Calculated properties

Formula & Symmetry & Theory & Volume [Å³/atom] & experimental value \\
\hline
SnTeO4 & C2 & r²SCAN+rVV10 & 13 & - \\
KNH2 & P21/m & r2SCAN & 13 & volume 13.86 Å³/atom (diffraction) \\
indium tungsten oxide (In$_{2}$WO$_{3}$) & R$\bar{3}$ & r2SCAN & 18 & - \\
Ru2AgP3 & Pm & r²SCAN+rVV10 & 15 & - \\